orthorhombic Cd$_2$STe in #38 by r2SCAN+rVV10 -> mass per unit volume 6.143 g/cm3, mean NN distance 2.715 Å, unit-cell parameter a 3.992 Å, lattice parameter b 3.930 Å, unit-cell parameter c 13.25 Å, mean first-shell distance ⟨R⟩ for the Cd site 2.813 Å
orthorhombic CsYHgSe$_3$ in #63, +0.75% uniaxial strain along [010] by DFT-HSE06 -> unit-cell parameter a 4.270 Å, lattice parameter b 16.39 Å, unit-cell parameter c 11.09 Å, mass per unit volume 5.642 g/cm3, mean NN distance 2.855 Å, shortest Cs nearest-neighbour distance 3.703 Å; vs experiment: CsYHgSe3 (Cmcm): a = 4.223, b = 15.839, c = 10.997 Å (153 K, diffraction, on the paper's own axes); unstrained CsYHgSe3 (orthorhombic, Cmcm): density = 5.954 g/cm³ (single crystal, 153 K, calculated from X-ray cell)
RuPd2NiSi4 in Pm by AM05 -> mean density of states in a window of roughly ±0.2 eV centred on E$_F$ 0.244 states/eV per atom
triclinic C$_{28}$H$_{12}$F$_4$N$_4$O$_2$S$_2$ in #2, at 1 GPa by DFT (LDA) (remark: doubtful: the gap is so narrow that the bands may be inverted) -> electron effective mass 1.46 m_0
trigonal NaCuBrI in #156 by DFT-HSE06 -> calculated minimum direct band gap 2.852 eV
C6H12AgN2O8 in P-1, -1.2% biaxial strain in the (001) plane by HSE06+D3(BJ) -> mean density of states in a window of roughly ±0.4 eV centred on E$_F$ 0.096 states/eV per atom
tetragonal TaPd$_2$In in #123, on the lattice of ZrPd2In by DFT-r2SCAN -> bulk modulus B$_0$ 107 GPa
Ca6SbP5 in P31m by BLYP -> atomic volume 27.1 A^3/atom
monoclinic PdTe$_5$ in #12, +1% biaxial strain in the (001) plane by rSCAN -> mean density of states in a window of roughly ±0.2 eV centred on E$_F$ 0.135 states/eV per atom
cubic Cd$_3$SbBr$_3$ in #221 by DFT-PBEsol -> bulk modulus B$_0$ 47 GPa
tetragonal Fe$_5$Mn$_3$ in #139 by MS-B86bl -> magnetic moment per atom 1.66 μB/atom
VTa3C3Si in R3m by DFT-PBEsol -> atomic volume 11.8 A^3/atom